- Fe3Zn (space group Immm): PBEsol volume 12 Å³/atom
- Ga2Sb4N3P3 (space group P3m1): r2SCAN volume 21 Å³/atom
- Co4GePt4 (space group I4/mmm): HSE06 density of states within about 0.2 eV of the Fermi level 0.352 states/eV per atom, spin polarisation near the Fermi level -39.90 %, largest spin moment on one atom 2.178 μB
- Nb9AsO25 (space group P4/n), +1.5% uniaxial strain along [110]: HSEsol theoretical smallest direct gap 3.810 eV
- anatase titania: PBEsol lattice constant a 3.773 Å, lattice constant c 9.564 Å, density 3.896 g/cm³, mean distance to the nearest neighbour 1.930 Å, shortest distance from Ti to its first shell of neighbours 1.930 Å, longest distance from Ti to its first shell of neighbours 1.985 Å [expt.: a = 3.777, c = 9.482 Å (powder X-ray diffraction), density = 3.89 g/cm³ (anatase)]
- Fe7Pt (space group Pmmm): EAM (force field) bulk modulus 200 GPa
- Co4NbW2 (space group I4mm), in the unit cell of NbW2Mo4: PBEsol density of states within about 0.2 eV of the Fermi level 1.250 states/eV per atom, spin polarisation near the Fermi level -15.73 %, largest spin moment on one atom 1.668 μB
- C8H9NOS (space group P-1), at 1.5 GPa: MACE-MPA-0+D3(BJ) (machine-learned potential) volume 10 Å³/atom [expt.: C8H9NOS (P-1) at ambient pressure: volume = 10.35 Å³/atom (223 K, diffraction)]
- NiS4V2 (space group C2/m), in the unit cell of NiAl2S4: r2SCAN (remark: doubtful: the cells may be in different spin or electronic states, so their differences needn't come from the stated change) shear modulus (Hill average) 51.52 GPa, Young's modulus (Hill average) 126.2 GPa
- SiGe5O12 (space group Cm): rigid-ion Morse (force field) volume 14 Å³/atom
- Ti4Ag3 (space group I4/mmm): EAM (force field) volume 18 Å³/atom
- Ru2WZn (space group P4/mmm): HSE06 formation energy -0.2 eV/atom
- CoCuTi (space group Cmcm): mBEEF (remark: doubtful: it includes the strain energy of another functional's geometry) formation energy -0.3 eV/atom
- Ca3Y (space group Cmmm), pressurized to 6 GPa: TPSS density of states within about 0.2 eV of the Fermi level 1.591 states/eV per atom, mean Fermi velocity 1.626 10⁵ m/s
- In3O14Si2TaZn3 (space group P321): PBE0 theoretical smallest direct gap 4.450 eV
- CsGaSe2 (space group Immm), pressurized to 8 GPa: rMS-RPBEl onset of strong absorption (10 per μm) 3.232 eV, reflectance at 589 nm 19.67 %, refractive index at 589 nm 2.594, extinction coefficient at 589 nm 0.000, refractive index at 193 nm 2.324, extinction coefficient at 193 nm 2.005